Calculated properties

rhombohedral ZrS2 (R-3m); DFT-LDA; bulk modulus K 40 GPa; vs expt.: ZrS2 (P-3m1): bulk modulus = 32.7 GPa (powder, synchrotron XRD without pressure medium)
tetragonal Y2AuPt3 (P4mm); HSE; bulk modulus K 122 GPa
hexagonal NpN (P6_3mc); PET-OMat-S (machine-learned potential); bulk modulus K 121 GPa
NbMn4Mo5 (P4/mmm); r²SCAN (remark: doubtful); bulk modulus K 154 GPa
hexagonal Mo4HfSiN2 (P-6m2); r²SCAN; bulk modulus K 204 GPa
CaCu2GeS4 (I-42m); MACE-MPA-0 (machine-learned potential); bulk modulus K 56 GPa
orthorhombic La4PdAg3 (Pmm2); GGA-PBEsol; bulk modulus K 56 GPa
rhombohedral NaLiPb2Cl6 (R3), on the lattice of NaLiSn2Cl6; r²SCAN; bulk modulus K 18 GPa
tetragonal YTiPt2 (P4/mmm); PET-OMAD-S (machine-learned potential); bulk modulus K 144 GPa
KLaTi2O6 (P4/mmm); MACE-MPA-0 (machine-learned potential); bulk modulus K 181 GPa
monoclinic Ba2C2I (C2/c); SevenNet-0 (machine-learned potential) (remark: doubtful: it relaxed to a cell whose proportions differ from the given one's by over 8%); bulk modulus K 26 GPa
rhombohedral MoO2 (R3m); rev-vdW-DF2; bulk modulus K 103 GPa
cubic Rb2SeCl6 (Fm-3m); PET-MAD-S 1.6 (machine-learned potential); bulk modulus K 15 GPa
orthorhombic C13H6F4O4Se (P2_12_12_1); r2SCAN+D3(BJ); bulk modulus K 12 GPa
rock-salt HfC (Fm-3m); GGA-PBEsol; bulk modulus K 254 GPa; vs expt.: bulk modulus = 241 GPa (298 K)
monoclinic Sn3TiSSe7 (Cm); rVV10; bulk modulus K 29 GPa
monoclinic Ca3CoC4 (C2/m); r²SCAN; bulk modulus K 74 GPa
trigonal Nb4MoSi3C8 (P3m1); PET-OMat-S (machine-learned potential); bulk modulus K 187 GPa
TiPt2Se3Te3 (P3m1); rVV10; bulk modulus K 47 GPa
Nb2VReS8 (Imm2); rVV10; bulk modulus K 55 GPa
orthorhombic Li2AuTaSe2S2 (Fmm2); PET-MAD-S 1.6 (machine-learned potential); bulk modulus K 35 GPa
AgYTe2 (I-42d); r²SCAN; bulk modulus K 37 GPa
monoclinic Cu2SiSeS2 (Cc); PET-OMAD-S (machine-learned potential); bulk modulus K 84 GPa
tetragonal IrMn (P4/mmm); r²SCAN; bulk modulus K 173 GPa